Calculated properties

Q: What does DFT (r2SCAN) give for Cu4 In6 K1 (P-6m2) (remark: doubtful)?
A: The density of states within about 0.4 eV of the Fermi level is 0.319 states/eV per atom.

Q: What does DFT (LDA) give for Al1 B1 P2 (P-6m2) (in the AlBAs₂ lattice)?
A: The density of states within about 0.4 eV of the Fermi level is 0.395 states/eV per atom.

Q: What does DFT (r2SCAN) give for C1 O4 Sn1 (P4/nbm)?
A: The density of states within about 0.4 eV of the Fermi level is 0.049 states/eV per atom.

Experimentally, Cr1 N1 (B1-NaCl, Fm-3m) has a Young's modulus of 400 GPa. Experimentally, Cr1 N1 (Fm-3m) has a Poisson's ratio of 0.22 (film). Experimentally, Cr1 N1 (orthorhombic antiferromagnetic, Pnma) has an ordered moment of 2.36 μB (for Cr, neutron diffraction).
Q: What does optB86b-vdW give for Cr1 N1 (I4/mmm)?
A: The density of states within about 0.4 eV of the Fermi level is 0.788 states/eV per atom, the shear modulus (Hill average) is 146.3 GPa, the Young's modulus (Hill average) is 371.6 GPa, the largest spin moment on one atom is 2.264 μB, the Poisson's ratio (Hill average) is 0.269 and the longitudinal speed of sound in a polycrystal is 8.585 km/s.

Q: What does DFT-PBE give for Nb1 O8 Ru3 (Cmmm) (biaxially strained by -1% in the (100) plane)?
A: The density of states within about 0.4 eV of the Fermi level is 0.538 states/eV per atom, the energy relative to the unstrained cell is 3.923 meV/atom and the mean in-plane stress, positive in tension is -5.791 GPa.

Task: estimate the optB88-vdW result for Ru5Co3Al8 (Pmmm) (+2.25% shear strain between [010] and [001]).
Answer: density of states within about 0.4 eV of the Fermi level 0.592 states/eV per atom

Q: What does rSCAN give for ordered Si₃.₅Ge₁.₅C₂ (R3m) (at p = 1.5 GPa)?
A: The density of states within about 0.4 eV of the Fermi level is 0.223 states/eV per atom.

Task: estimate the MS2 result for ThMn12-type Be₁₂Ti.
Answer: density of states within about 0.4 eV of the Fermi level 0.211 states/eV per atom

Q: What does r2SCAN+D3(BJ) give for Mo1 Te2 (P2₁/m) (uniaxially strained by -0.5% along [010])?
A: The density of states within about 0.4 eV of the Fermi level is 0.300 states/eV per atom, the energy relative to the unstrained cell is 0.131 meV/atom and the uniaxial stress, positive in tension is -0.376 GPa.

Q: What does DFT-PBE give for Mo3VS5Se3 (P3m1)?
A: The density of states within about 0.4 eV of the Fermi level is 0.146 states/eV per atom, the spin polarisation near the Fermi level is -21.23 % and the largest spin moment on one atom is 0.929 μB.

Q: What does revTPSS give for MoFeNi2 (Pmmm)?
A: The density of states within about 0.4 eV of the Fermi level is 0.922 states/eV per atom and the largest spin moment on one atom is 2.414 μB.

Q: What does DFT (LDA) give for Ni6 Si6 Zr1 (P6/mmm) (uniaxially strained by +1.5% along [0001])?
A: The density of states within about 0.4 eV of the Fermi level is 0.587 states/eV per atom.

Task: estimate the DFT-PBEsol result for Ta2ZrTiO8 (Pmm2) (remark: doubtful).
Answer: density of states within about 0.4 eV of the Fermi level 0.483 states/eV per atom and spin polarisation near the Fermi level 75.59 %

Task: estimate the DFT (r2SCAN) result for HfZr5N6 (P-6m2) (+3.6% biaxial strain in the (10-10) plane).
Answer: density of states within about 0.4 eV of the Fermi level 0.309 states/eV per atom, energy relative to the unstrained cell 50.66 meV/atom and mean in-plane stress, positive in tension 17.77 GPa

Task: estimate the LAK result for Mo1 S4 V1 (P-3m1) (uniaxially strained by +0.5% along [1-100]).
Answer: density of states within about 0.4 eV of the Fermi level 0.129 states/eV per atom, spin polarisation near the Fermi level -35.85 % and largest spin moment on one atom 0.982 μB

Task: estimate the DFT-PBEsol result for In1 Lu1 V1 (Fmm2) (biaxially strained by +0.75% in the (010) plane).
Answer: density of states within about 0.4 eV of the Fermi level 0.707 states/eV per atom, largest spin moment on one atom 2.109 μB, energy relative to the unstrained cell 1.261 meV/atom and mean in-plane stress, positive in tension 1.202 GPa

Task: estimate the PBE+D3(BJ) result for Mo1 Re1 S8 Sn2 (P3m1) (biaxially strained by -2% in the (0001) plane).
Answer: density of states within about 0.4 eV of the Fermi level 0.255 states/eV per atom, energy relative to the unstrained cell 12.18 meV/atom and mean in-plane stress, positive in tension -5.091 GPa

Q: What does DFT-PBE give for F3 Pd4 S5 (Imm2) (at p = 9 GPa)?
A: The density of states within about 0.4 eV of the Fermi level is 0.598 states/eV per atom.

Task: estimate the DFT-PBE result for Zr3Co8Al (R3m) (-1.2% uniaxial strain along [0001]).
Answer: density of states within about 0.4 eV of the Fermi level 1.284 states/eV per atom, spin polarisation near the Fermi level -33.91 %, largest spin moment on one atom 0.847 μB, energy relative to the unstrained cell 1.087 meV/atom and uniaxial stress, positive in tension -1.945 GPa

Task: estimate the DFT (LDA) result for Hf2Zr3TaN6 (P3m1).
Answer: density of states within about 0.4 eV of the Fermi level 0.293 states/eV per atom

Q: What does GFN1-xTB (tight binding) give for S8 V1 W3 (Imm2) (uniaxially strained by -0.5% along [100])?
A: The density of states within about 0.4 eV of the Fermi level is 0.377 states/eV per atom, the energy relative to the unstrained cell is 0.171 meV/atom and the uniaxial stress, positive in tension is -0.853 GPa.

Task: estimate the DFT (LDA) result for C6 Ta5 Ti1 (C2/m).
Answer: density of states within about 0.4 eV of the Fermi level 0.313 states/eV per atom

Task: estimate the DFT-PBEsol result for C4 Mo2 Si1 Ti1 (P3m1) (P3m1 site ordering, fraction of unlike pairs = 30%).
Answer: density of states within about 0.4 eV of the Fermi level 0.488 states/eV per atom and energy relative to the P3m1 order with 20% unlike pairs 24.19 meV/atom

Q: What does DFT (r2SCAN) give for ordered WSe₀.₇₅Te₁.₂₅ (Pm) (+1.5% (001) biaxial strain, out-of-plane dimension fixed)?
A: The density of states within about 0.4 eV of the Fermi level is 0.230 states/eV per atom.

Q: What does DFT (r2SCAN) give for ordered HfTa₁.₅Nb₀.₅C₃ (Pm) (biaxially strained by -1% in the (001) plane)?
A: The density of states within about 0.4 eV of the Fermi level is 0.266 states/eV per atom, the energy relative to the unstrained cell is 4.663 meV/atom and the mean in-plane stress, positive in tension is -6.541 GPa.

Q: What does r2SCAN+rVV10 give for B2 In1 N3 (P-6m2)?
A: The density of states within about 0.4 eV of the Fermi level is 0.301 states/eV per atom.

Task: estimate the DFT-PBEsol result for O4 V1 W1 (Pc).
Answer: density of states within about 0.4 eV of the Fermi level 0.399 states/eV per atom, spin polarisation near the Fermi level 7.13 % and largest spin moment on one atom 1.846 μB

Q: What does DFT (r2SCAN) give for C3 Ge3 Pb1 Si5 (P3m1) (at p = 4 GPa) (remark: doubtful)?
A: The density of states within about 0.4 eV of the Fermi level is 0.260 states/eV per atom.

Task: estimate the DFT (LDA) result for ordered Zr₀.₅Ti₀.₅Si₂ (C2/m) (biaxially strained by -0.5% in the (010) plane).
Answer: density of states within about 0.4 eV of the Fermi level 0.315 states/eV per atom

Task: estimate the GFN1-xTB (tight binding) result for TaNb3S4Se4 (P3m1).
Answer: density of states within about 0.4 eV of the Fermi level 0.985 states/eV per atom

Task: estimate the DFT-PBEsol result for Ge2 Nb1 Ti1 (Pmmm) (in the HfTiGe₂ lattice).
Answer: density of states within about 0.4 eV of the Fermi level 0.626 states/eV per atom

Task: estimate the PBE+D3 result for C1 Ge8 Pb3 (Pm).
Answer: density of states within about 0.4 eV of the Fermi level 0.314 states/eV per atom